When Li4NpO5 (I4/m) is calculated with r²SCAN, the largest atomic spin magnetic moment is 1.241 Bohr magnetons.

When CrRu2Sn (R-3m) is calculated with MGGAC, the largest atomic spin magnetic moment is 2.725 Bohr magnetons.

We ran SOGGA on the Ta₃WMn₂(101) surface (P4/mmm, #123) (slab thickness = 11.7 Å) (remark: doubtful: the result may owe much to the strain of another method's geometry) and found that its largest atomic spin magnetic moment is 3.637 Bohr magnetons.

When vanadium trichloride (P-31m, #162) is calculated with DFT-LDA, the largest atomic spin magnetic moment is 1.947 Bohr magnetons.

We ran r²SCAN on CuFeI₄ (C2, #5) and found that its largest atomic spin magnetic moment is 3.714 Bohr magnetons.

When the (100) surface of Np2Pd2In (P4/mbm) (3.8 Å film) is calculated with PBEsol+SOC (remark: not the ground state), the largest atomic spin magnetic moment is 3.721 Bohr magnetons and the maximum absolute local orbital moment is 3.852 Bohr magnetons.

When the Rb₂LiTiCl₆(10-10) surface (P-3m1, #164) (slab thickness = 18.1 Å) is calculated with SOGGA, the largest atomic spin magnetic moment is 0.856 Bohr magnetons.

We ran HISS on CrBr2 (P42/mnm) and found that its largest atomic spin magnetic moment is 3.737 Bohr magnetons.

We ran MS-PBEl on FeSeO₃F (P2₁/c, #14) (remark: not the ground state) and found that its largest atomic spin magnetic moment is 4.160 Bohr magnetons.

We ran r²SCAN+rVV10 on chromium diarsenide (Pnn2, #34) and found that its largest atomic spin magnetic moment is 2.669 Bohr magnetons.

When CdCl2-type cobaltous chloride is calculated with HSE, the largest atomic spin magnetic moment is 2.676 Bohr magnetons. When CoCl2 (R-3m) is measured, the ordered moment is 3 μB (for Co, by neutron diffraction).

When a phosphorus-on-sulfur substitution (next to 3 Ba, 1 Ca and 2 Sr) in Ba₂SrCaS₄ (P2/m, #10) (1 in every 16 substituted) is calculated with RS-DDH (remark: doubtful: differences from other cells or methods may come from unequal k-meshes, smearings or other settings), the largest atomic spin magnetic moment is 0.331 Bohr magnetons.